formula  symmetry  case  theory  remark  result  experiment
Sr2CuO3  Immm  biaxial ε_∥ = -1%, (010) plane  optB88-vdW  -  near-Fermi-level density of states (DOS, window half-width ≈ 0.2 eV) 0.117 states/eV per atom  -
Y2TiInN  P4/mmm  with the lattice vectors of Y2HfInN  rev-vdW-DF2  -  near-Fermi-level density of states (DOS, window half-width ≈ 0.2 eV) 0.657 states/eV per atom; electron spin polarization in an energy window around E_F 23.86 %; maximum atom-resolved spin moment 0.779 Bohr magnetons  -
Ti3HfC2N2  Cmmm  -  r²SCAN+SOC  -  near-Fermi-level density of states (DOS, window half-width ≈ 0.2 eV) 0.316 states/eV per atom  -
V5Ag  Cmmm  -  PBEsol  -  near-Fermi-level density of states (DOS, window half-width ≈ 0.2 eV) 0.942 states/eV per atom; arithmetic mean of the Voigt and Reuss shear moduli 68.21 GPa; Young's modulus E in the Hill approximation 182.2 GPa; Poisson's ratio (Voigt–Reuss–Hill average) 0.335; polycrystalline longitudinal sound velocity 6.097 km/s; transverse sound velocity v_t of the polycrystalline aggregate 3.036 km/s  -
rock-salt ZrN  Fm-3m  uniaxially strained by +3% along [111], zero transverse strain  PBEsol  -  near-Fermi-level density of states (DOS, window half-width ≈ 0.2 eV) 0.335 states/eV per atom; average electron speed at the Fermi level 9.852 10⁵ m/s; direction-averaged Drude plasma frequency 8.547 eV; intraband plasma frequency ω_p (E ∥ ab) 8.571 eV; ω_p ∥ c 8.498 eV; mean ρ_0 × λ over crystal directions 6.947 10⁻¹⁶ Ω m²  ZrN (Fm-3m): plasma energy 8.08 eV (film, Drude-Lorentz fit to a published dielectric function), plasma energy 7.35 eV (film, 295 K, Drude-Lorentz fit to published optical spectra), plasma energy 8.07 eV (at room temperature, by spectroscopic ellipsometry, on an epitaxial film)
ZrTe2  R-3m  -2.4% uniaxial strain along [11-20]  rVV10  -  near-Fermi-level density of states (DOS, window half-width ≈ 0.2 eV) 0.319 states/eV per atom; average electron speed at the Fermi level 4.802 10⁵ m/s; strain energy E_s 3.183 meV atom⁻¹; longitudinal stress in uniaxial tension (+) or compression (−) -1.358 GPa  -
CaRuNiGa2  I-4m2  -  PBEsol  -  near-Fermi-level density of states (DOS, window half-width ≈ 0.2 eV) 0.350 states/eV per atom; arithmetic mean of the Voigt and Reuss shear moduli 38.05 GPa; Young's modulus E in the Hill approximation 100.7 GPa; c11 137.7 GPa; c12 64.57 GPa; c13 77.71 GPa  -
CrB3  R-3m  -  r2SCAN  doubtful: the average over energy may be far from the value at the Fermi level itself, and can even change the other way  near-Fermi-level density of states (DOS, window half-width ≈ 0.2 eV) 0.156 states/eV per atom  -